First-principles data

* chalcopyrite AlCuSe2: r2SCAN meta-GGA formation energy per atom -0.75 eV per atom
* Cu3Au-type Au3Pd: vdW-DF-cx formation energy per atom -0.07 eV per atom [expt.: Au3Pd (alloy, Fm-3m): formation enthalpy = -32 kJ/mol (298 K, direct reaction calorimetry)]
* cubic perovskite KMnF3 [Pm-3m]: r2SCAN meta-GGA formation energy per atom -3.00 eV per atom
* omeiite (OsAs2) [#58]: HSEsol formation energy per atom -0.42 eV per atom